Simulation summary

Within DFT-r2SCAN, F2Mg (space group Pbcn, no. 60) is found to have a position of the strongest Raman peak of 188 1/cm, an area % of the strongest Raman peak of 56, a Raman scattering efficiency S of the strongest mode of 1.2 ×10⁻⁹ per cm per sr, a total Raman efficiency S_tot of 2.1 ×10⁻⁹ per cm per sr and an orientationally averaged clamped-ion permittivity of 1.97. In experiments on F2Mg (rutile, P42/mnm), the electronic permittivity is 1.91.

Within DFT-r2SCAN, GaO4Ta (space group Cmmm, no. 65) is found to have a position of the strongest Raman peak of 643 1/cm, an area % of the strongest Raman peak of 29, a Raman scattering efficiency S of the strongest mode of 100 ×10⁻⁹ per cm per sr, a total Raman efficiency S_tot of 360 ×10⁻⁹ per cm per sr and an orientationally averaged clamped-ion permittivity of 4.68.

B2Co3Ho (space group P6/mmm, no. 191) was studied in DFT-r2SCAN, where its position of the strongest Raman peak equals 563 1/cm.

AsS2 (space group P21, no. 4) was studied in r2SCAN+rVV10 and r2SCAN, where its position of the strongest Raman peak equals 298 1/cm, its area % of the strongest Raman peak equals 10, its Raman scattering efficiency S of the strongest mode equals 3600 ×10⁻⁹ per cm per sr, its total Raman efficiency S_tot equals 36000 ×10⁻⁹ per cm per sr and its orientationally averaged clamped-ion permittivity equals 7.41.

Within DFT-r2SCAN, Al6Cd4MoO16 (space group I-43m, no. 217) is found to have a position of the strongest Raman peak of 964 1/cm, an area % of the strongest Raman peak of 29, a Raman scattering efficiency S of the strongest mode of 54 ×10⁻⁹ per cm per sr, a total Raman efficiency S_tot of 190 ×10⁻⁹ per cm per sr and an orientationally averaged clamped-ion permittivity of 2.98.

Within r2SCAN+rVV10 and r2SCAN, N2O6Pd (space group P21/c, no. 14) is found to have a position of the strongest Raman peak of 362 1/cm, an area % of the strongest Raman peak of 31, a Raman scattering efficiency S of the strongest mode of 590 ×10⁻⁹ per cm per sr, a total Raman efficiency S_tot of 1900 ×10⁻⁹ per cm per sr and an orientationally averaged clamped-ion permittivity of 3.79.

Within DFT-r2SCAN, O5Sb2 (space group C2/c, no. 15) is found to have a position of the strongest Raman peak of 432 1/cm, an area % of the strongest Raman peak of 39, a Raman scattering efficiency S of the strongest mode of 540 ×10⁻⁹ per cm per sr, a total Raman efficiency S_tot of 1400 ×10⁻⁹ per cm per sr and an orientationally averaged clamped-ion permittivity of 4.55.

PbFCl-type ClFSr was studied in DFT-r2SCAN, where its position of the strongest Raman peak equals 295 1/cm, its area % of the strongest Raman peak equals 39, its Raman scattering efficiency S of the strongest mode equals 11 ×10⁻⁹ per cm per sr, its total Raman efficiency S_tot equals 29 ×10⁻⁹ per cm per sr and its orientationally averaged clamped-ion permittivity equals 2.76. Experiment gives ClFSr (P4/nmm) an electronic permittivity of 2.645 (along c).

Mo3S2Se4 (space group P3m1, no. 156) was studied in r2SCAN+rVV10 and r2SCAN, where its position of the strongest Raman peak equals 247 1/cm, its area % of the strongest Raman peak equals 52, its Raman scattering efficiency S of the strongest mode equals 2400 ×10⁻⁹ per cm per sr, its total Raman efficiency S_tot equals 4600 ×10⁻⁹ per cm per sr and its orientationally averaged clamped-ion permittivity equals 11.99.

Al2BiS4 (space group P4/nnc, no. 126) was studied in DFT-r2SCAN, where its position of the strongest Raman peak equals 62 1/cm, its area % of the strongest Raman peak equals 27, its Raman scattering efficiency S of the strongest mode equals 960 ×10⁻⁹ per cm per sr, its total Raman efficiency S_tot equals 3500 ×10⁻⁹ per cm per sr and its orientationally averaged clamped-ion permittivity equals 5.72.

Ba2N3Nb (space group C2/c, no. 15) was studied in DFT-r2SCAN, where its position of the strongest Raman peak equals 776 1/cm, its area % of the strongest Raman peak equals 18, its Raman scattering efficiency S of the strongest mode equals 680 ×10⁻⁹ per cm per sr, its total Raman efficiency S_tot equals 3700 ×10⁻⁹ per cm per sr and its orientationally averaged clamped-ion permittivity equals 5.92.

O3Sn2Sr (space group Pcca, no. 54) was studied in r2SCAN+rVV10 and r2SCAN, where its position of the strongest Raman peak equals 122 1/cm, its area % of the strongest Raman peak equals 27, its Raman scattering efficiency S of the strongest mode equals 370 ×10⁻⁹ per cm per sr, its total Raman efficiency S_tot equals 1400 ×10⁻⁹ per cm per sr and its orientationally averaged clamped-ion permittivity equals 3.92.